Computed values

- SbNbSe₄ (Cmmm): DFT (PBE) formation energy from the elements -0.31 eV atom⁻¹
- WPtS2Te2 (P-6m2): r²SCAN+D3(BJ) formation energy from the elements 0.03 eV atom⁻¹
- NaLiMn2O4 (Imma): PBE+U formation energy from the elements -1.94 eV atom⁻¹
- Ge₂Ga₂Se₅ (P3̄m1): DFT-LDA formation energy from the elements -0.36 eV atom⁻¹
- HfZr₄N₅ (R3̄m): DFT (PBE) formation energy from the elements -1.76 eV atom⁻¹
- Cd₂HgZnS₄ (P3m1): r2SCAN meta-GGA formation energy from the elements -0.66 eV atom⁻¹
- NaSnSb (P4/nmm): DFT (PBE) formation energy from the elements -0.12 eV atom⁻¹
- ZnTlGaO4 (R3m): PW91 formation energy from the elements -1.43 eV atom⁻¹
- Ni2In-type rubidium sulfide: DFT (PBEsol) formation energy from the elements -0.97 eV atom⁻¹ [experimental value: Rb2S (Fm-3m): formation enthalpy -365 kJ/mol (298 K)]
- silver indium telluride (P3m1): RPBE formation energy from the elements -0.21 eV atom⁻¹ [experimental value: AgInTe2 (I-42d): formation enthalpy -115.1 kJ/mol (powder, 298 K, solid-state EMF at 420-489 K)]
- PtTe (P6₃/mmc): DFT (PBEsol) (remark: doubtful: it includes the strain energy of another functional's geometry) formation energy from the elements -0.21 eV atom⁻¹
- W₄GeSi₇ (Amm2): MACE-MPA-0 (machine-learned potential) formation energy from the elements -0.30 eV atom⁻¹
- YAl3N4 (P3m1): DFT (PBE) formation energy from the elements -1.26 eV atom⁻¹
- GeBi₂SeTe₃ (Imm2): DFT (PBE) formation energy from the elements -0.12 eV atom⁻¹
- CoAgCu₄ (R3̄m): r2SCAN meta-GGA (remark: doubtful: it includes the strain energy of another functional's geometry) formation energy from the elements 0.56 eV atom⁻¹
- α-mercury sulfide: DFT-LDA formation energy from the elements -0.40 eV atom⁻¹ [experimental value: formation enthalpy -13.9 kcal/mol (cinnabar (red))]
- HfMoC₂ (R3̄m): DFT (PBE) formation energy from the elements -0.50 eV atom⁻¹
- Zn₄SSe₃ (Pmm2): DFT (PBEsol) (remark: doubtful: it includes the strain energy of another functional's geometry) formation energy from the elements -0.37 eV atom⁻¹
- TiWCN (R3m): PET-MAD-S 1.6 (machine-learned potential) formation energy from the elements -0.77 eV atom⁻¹
- Ba₂TaHfO₆ (P4/mmm): DFT (PBEsol) formation energy from the elements -3.26 eV atom⁻¹
- Ta3NbO10 (Pm): DFT (PBE) (remark: doubtful: it includes the strain energy of another functional's geometry) formation energy from the elements -2.79 eV atom⁻¹
- Mg₂Zn₂S₃Se (P3m1): DFT (PBE) formation energy from the elements -1.08 eV atom⁻¹
- hafnium silicate (P4̄m2): SevenNet-l3i5 (machine-learned potential) formation energy from the elements -2.63 eV atom⁻¹ [experimental value: HfSiO4 (hafnon (zircon structure), I41/amd): formation enthalpy -2050.6 kJ/mol, or -3.5422 eV/atom (298 K, drop solution calorimetry)]
- PdCuAuSn (Pmm2): DFT (PBE) (remark: doubtful: it includes the strain energy of another functional's geometry) formation energy from the elements -0.18 eV atom⁻¹
- beryllium silicon nitride (P6̄m2): DFT (PBEsol) (remark: doubtful: it includes the strain energy of another functional's geometry) formation energy from the elements -0.26 eV atom⁻¹
- In₄GaAs₅ (R3m): PET-MAD-S 1.6 (machine-learned potential) formation energy from the elements -0.38 eV atom⁻¹
- In₄AsSb₃ (P3m1): PBE+D3(BJ) formation energy from the elements -0.05 eV atom⁻¹
- ZrWSi2 (Pmmm): DFT (PBE) (remark: doubtful: it includes the strain energy of another functional's geometry) formation energy from the elements -0.13 eV atom⁻¹
- Ga4Al3N7 (R3m): rSCAN (remark: doubtful: it includes the strain energy of another functional's geometry) formation energy from the elements -1.11 eV atom⁻¹
- GeSiAs2O (Cc): DFT (PBEsol) formation energy from the elements -0.54 eV atom⁻¹
- Ga₃BSb₄ (R3m): SCAN (remark: doubtful: it includes the strain energy of another functional's geometry) formation energy from the elements 0.09 eV atom⁻¹
- MgSnAs₂ (R3m): SevenNet-0 (machine-learned potential) formation energy from the elements -0.29 eV atom⁻¹